Simulation summary

Task: estimate the HSE06+D3(BJ) result for C18H10F3NO6S4 in P-1 (at 3 GPa) (remark: doubtful: the cell isn't fully relaxed).
Answer: lowest optical phonon at the zone centre (negative if imaginary) 26.22 cm⁻¹

Q: What does SevenNet-l3i5 (machine-learned potential) give for VHfTaO6 (vanadium hafnium tantalum oxide) in P4_2nm?
A: The lowest optical phonon at the zone centre (negative if imaginary) is -36.59 cm⁻¹.

Q: What does hybrid DFT (HSE06) give for PdSe (palladium selenide) in R-3m (remark: doubtful: it includes the strain energy of another functional's geometry)?
A: The formation energy is -0.3 eV per atom.

Task: estimate the RPA@r2SCAN result for CuAl intermetallic in Pm-3m.
Answer: formation energy -0.1 eV per atom
As measured, CuAl (C2/m) has a formation enthalpy of -9.8 kcal/mol (298 K).

Q: What does DFT-PBEsol give for Ir7Pt intermetallic in Fmm2?
A: The volume is 14 Å³ per atom.

Q: What does DFT (LDA) give for HfVNb2N2 (hafnium vanadium niobium nitride) in Amm2?
A: The calculated band gap is 0.0 eV.

Task: estimate the MACE-MPA-0 (machine-learned potential) result for MnNi5Cu2 in I4/mmm.
Answer: shear modulus (Hill average) 80.02 GPa, Young's modulus (Hill average) 206.8 GPa, elastic constant C11 230.7 GPa, elastic constant C12 135.6 GPa, elastic constant C13 133.0 GPa and elastic constant C33 227.7 GPa

Task: estimate the DFT-PBEsol result for ZrCo6Ge4Si2 in P-6m2.
Answer: formation energy -0.5 eV per atom

Task: estimate the DFT-PBEsol result for Ag2BaNb2O7 (silver barium niobium oxide) in I4/mmm.
Answer: formation energy -2.2 eV per atom

Q: What does PET-OMat-S+D3(BJ) (machine-learned potential) give for CSe2 in R-3c (at 1 GPa)?
A: The volume is 26 Å³ per atom.

Q: What does MACE-MPA-0 (machine-learned potential) give for Ca2Rh2Zn intermetallic in Immm?
A: The bulk modulus is 63 GPa.

Task: estimate the PET-OMat-S+D3(BJ) (machine-learned potential) result for C5H9NO3S in P1 (at 3 GPa) (remark: without LO-TO splitting).
Answer: highest zone-center phonon frequency 3322 cm⁻¹
In experiments on C5H9NO3S (P1) at ambient pressure, the highest zone-centre phonon is 3390 cm⁻¹ (FTIR).

Q: What does EAM (force field) give for Co5Ni intermetallic in Cmmm (+1.6% uniaxial strain along [100])?
A: The energy relative to the unstrained cell is 0.858 meV/atom and the uniaxial stress, positive in tension is 1.536 GPa.

Task: estimate the DFT-PBEsol result for Ta3Co4Ge4 (tantalum cobalt germanide) in Immm.
Answer: calculated band gap 0.0 eV

Q: What does DFT-PBEsol give for Ge6SSe3Te2 in P3m1 (+3% biaxial strain in the (0001) plane) (remark: doubtful: the gap is so narrow that the bands may be inverted)?
A: The mean electron effective mass is 0.17 electron masses.

Q: What does rev-vdW-DF2 give for TiMnTe4 (titanium manganese telluride) in C2/m (+0.8% biaxial strain in the (100) plane)?
A: The net magnetic moment is 0.5 μB per atom.

Q: What does DFT-PBEsol give for WMo8 intermetallic in I4/mmm?
A: The bulk modulus is 285 GPa.

Task: estimate the hybrid DFT (HSE06) result for WMo3S6Se2 in Imm2 (at 2 GPa).
Answer: calculated smallest direct gap 1.550 eV

Q: What does DFT (r2SCAN) give for Sr2GaSe4 in P21/c?
A: The bulk modulus is 35 GPa.

Q: What does DFT (r2SCAN) give for Y3ZrAs4 in Cmmm?
A: The calculated band gap is 0.0 eV.

Q: What does DFT (r2SCAN) give for Fe2CoB2 (iron cobalt boride) in Immm (remark: doubtful: it includes the strain energy of another functional's geometry)?
A: The formation energy is -0.1 eV per atom.

Q: What does MACE-MPA-0 (machine-learned potential) give for Sn3In2Se6 (tin indium selenide) in P-31m (remark: without LO-TO splitting)?
A: The highest zone-center phonon frequency is 151 cm⁻¹.

Task: estimate the r2SCAN+D3(BJ) result for Os3O6Br5Cl in Fmm2 (+1% uniaxial strain along [100]).
Answer: lattice constant a 5.299 Å, lattice constant b 15.62 Å, lattice constant c 14.84 Å, density 5.955 g/cm³, mean distance to the nearest neighbour 2.102 Å and shortest distance from O to its first shell of neighbours 1.856 Å

Task: estimate the r2SCAN+D3(BJ) result for C14H14N4O4 in P-1 (-1.5% biaxial strain in the (001) plane).
Answer: energy relative to the unstrained cell 0.246 meV/atom and mean in-plane stress, positive in tension -0.285 GPa

Q: What does DFT-PBEsol give for Ga3Cd2 intermetallic in R-3m?
A: The formation energy is 0.1 eV per atom.

Q: What does DFT-PBEsol give for Mg3HgTeSe3 in Imm2?
A: The volume is 28 Å³ per atom.

Task: estimate the vdW-DF-cx result for α-Ga2O3 (-1.2% biaxial strain in the (10-10) plane).
Answer: calculated smallest direct gap 3.120 eV
Experimentally, unstrained Ga2O3 (α (corundum), R-3c) has a smallest direct gap of 5.3 eV.

Task: estimate the DFT-PBEsol result for Sc3Tl in Pm-3m (remark: without LO-TO splitting).
Answer: highest zone-center phonon frequency 229 cm⁻¹

Task: estimate the DFT-PBEsol result for Co4PdNi intermetallic in P-6m2.
Answer: lowest optical phonon at the zone centre (negative if imaginary) 75.35 cm⁻¹

Task: estimate the hybrid DFT (HSE06) result for W3Se4 (tungsten selenide) in P6_3/m (remark: doubtful: the average over energy may be far from the value at the Fermi level itself, and can even change the other way).
Answer: density of states within about 0.4 eV of the Fermi level 0.420 states/eV per atom

Q: What does DFT-PBEsol give for EuOBr in R-3m?
A: The net magnetic moment is 2.0 μB per atom.

Q: What does SCAN+rVV10 give for SrVSbO6 in P-1 (P-1 order with 67% unlike pairs) (remark: doubtful: it includes the strain energy of another functional's geometry)?
A: The formation energy is -2.4 eV per atom.